Computed values

Formula & Space group & Case & expt. & Functional & Atomic volume [Å3/atom] \\
\hline
magnesium cadmium iron oxide Mg$_2$CdFeO$_4$ & P4/mmm & at p = 10 GPa & - & PBEsol & 10.8 \\
InGaAsBi & Pmm2 & - & - & RPBE & 33.2 \\
Gd$_6$Ni$_2$Ga intermetallic & Immm & - & - & PBE+U & 25.6 \\
sodium silver iodide NaAg$_3$I$_4$ & P$\bar{4}$3m & - & - & GFN1-xTB (tight binding) & 36.9 \\
PtPb$_4$ intermetallic & P4/nbm & - & volume = 26.55 Å³/atom (diffraction) & PET-OMAD-S (machine-learned potential) & 26.9 \\
La2BiAlO6 & P4/mmm & at 3 GPa & - & PBEsol & 13.6 \\
indium telluride InTe & I4/mcm & - & InTe (Fm-3m): volume = 29.22 Å³/atom (diffraction) & PBEsol & 30.3 \\
vacancy-ordered double perovskite Cs$_2$TeCl$_6$ & Fm$\bar{3}$m & at p = 2 GPa & Cs2TeCl6 (Fm-3m) at ambient pressure: volume = 31.69 Å³/atom (diffraction) & MACE-MPA-0 (machine-learned potential) & 30.5 \\
chromium aluminum boride Cr$_3$AlB$_4$ & Pmmm & uniaxial strain ε = -1.5% along [010] & unstrained Cr3AlB4 (Pmmm): volume = 8.83 Å³/atom (diffraction) & SevenNet-l3i5 (machine-learned potential) & 8.7 \\
tin strontium niobium oxide SnSrNb$_2$O$_6$ & P4/mmm & - & - & MACE-MPA-0 (machine-learned potential) & 13.7 \\
ordered Sn$_{0.25}$Ge$_{0.75}$O$_2$ & Immm & uniaxial strain ε = +1.2% along [010] & - & PBEsol & 10.2 \\
Hf$_3$CN$_2$ & P$\bar{3}$m1 & uniaxial strain ε = +1% along [0001] & - & PET-OMat-S (machine-learned potential) & 12.0 \\